DFT results

tetragonal GaIr2Mn (space group P4/mmm), spins parallel
functional: r²SCAN
density of states within about 0.4 eV of the Fermi level: 0.417 states/eV per atom
largest spin moment on one atom: 3.673 μB

cubic CoOP (space group P2_13)
functional: GGA-PBEsol
bulk modulus: 194 GPa

trigonal Hf3S5Te3Zr (space group P3m1)
functional: r²SCAN+D3(BJ)
formation energy: -1.5 eV/atom

rhombohedral Cd4La3LuPd8 (space group R-3m)
functional: GGA-PBEsol
density: 9.555 g/cm³
mean distance to the nearest neighbour: 2.790 Å
lattice constant a: 9.230 Å
lattice constant c: 13.37 Å
mean distance from the Lu site to its 8 nearest neighbours: 2.958 Å

hexagonal CaPt3Si2 (space group P6/mmm), on the lattice of CaNi3Si2
functional: rMS-RPBEl
density of states within about 0.2 eV of the Fermi level: 0.333 states/eV per atom

CH7N7O4 (space group Pc), -1% biaxial strain in the (001) plane
functional: r²SCAN+D4
remark: doubtful
hole mass (harmonic mean over directions): 4.423 m_e

tetragonal Ba2CuF2O2 (space group I4/mmm), at 8 GPa
functional: r²SCAN
volume: 15 Å³/atom

tetragonal CoNi2Pd2 (space group I4/mmm)
functional: EAM (force field)
shear modulus (Hill average): 52.49 GPa
Young's modulus (Hill average): 142.1 GPa
elastic constant C11: 251.8 GPa
elastic constant C12: 98.41 GPa
elastic constant C13: 144.6 GPa
elastic constant C33: 182.3 GPa

tetragonal CrIr2Ni9 (space group P4/mmm)
functional: SevenNet-l3i5 (machine-learned potential)
elastic constant C44: 126.5 GPa
Poisson's ratio (Hill average): 0.329
longitudinal speed of sound in a polycrystal: 5.482 km/s
transverse speed of sound in a polycrystal: 2.765 km/s
elastic Debye temperature: 410.0 K

tetragonal Al4AsBP4 (space group I-4)
functional: PBEsol+D3(BJ)
hole mass (harmonic mean over directions): 0.322 m_e

triclinic C14H14Cl2N2OZn (space group P-1)
functional: optB88-vdW
calculated smallest direct gap: 2.019 eV

orthorhombic Cu2S2Se2SiZn (space group Fmm2), at 4 GPa
functional: revM06
calculated band gap: 3.9 eV

In3Sb2As (space group I4/mmm), +1.6% uniaxial strain along [110]
functional: r²SCAN
volume: 27 Å³/atom

cubic F6HgMgRb2 (space group Fm-3m)
functional: GW (G0W0@HSE06)
calculated band gap: 7.2 eV

tetragonal Br2I4Rb2V (space group I4/mmm)
functional: PBEsol+DMFT
largest lasting moment of a d shell in the paramagnet: 1.209 μB
largest instantaneous moment of a d shell: 1.838 μB
mass enhancement of the quasiparticles: 3.328

tetragonal ordered GaP0.5As0.5 (space group P-4m2), on the lattice of In2PAs
functional: LAK
calculated band gap: 0.0 eV
experiment: unstrained GaP0.5As0.5 (alloy, F-43m): band gap = 2.0 eV (300 K)

triclinic CoFe10Pt (space group P-1)
functional: PET-OMat-S (machine-learned potential)
formation energy: 0.0 eV/atom

rhombohedral CdPd6 (space group R-3)
functional: MACE-MPA-0 (machine-learned potential)
remark: without LO-TO splitting
highest zone-center phonon: 188 cm-1

monoclinic In2O6W (space group C2/m), on the lattice of Bi2WO6
functional: r²SCAN
electron effective mass: 0.27 m_e

cubic BiCa2O6Ru (space group Fm-3m)
functional: GGA-PBEsol
magnetic moment: 0.3 μB/atom

NbFe2Co8 (space group C2/m), +3.6% shear strain between [010] and [100]
functional: HSE
magnetic moment: 1.8 μB/atom

cubic CLiNi3 (space group Pm-3m)
functional: AM05
density of states within about 0.2 eV of the Fermi level: 1.032 states/eV per atom
largest spin moment on one atom: 0.000 μB

tetragonal CaO2 (space group I4/mmm), at 12 GPa
functional: DD-RSH-CAM
calculated smallest direct gap: 6.876 eV

Pb6SiGeO2 (space group P4/mmm), on the lattice of Ca6SiGeO2
functional: HSE
calculated band gap: 0.0 eV